Simulation summary

- LaCuMo2O6 (P4/mmm): PBE volume 12.4 Å³ per atom
- antifluorite silver telluride (Fm-3m): LDA volume 22.9 Å³ per atom [measured: Ag2Te (P21/c): volume 22.56 Å³/atom (297 K, diffraction)]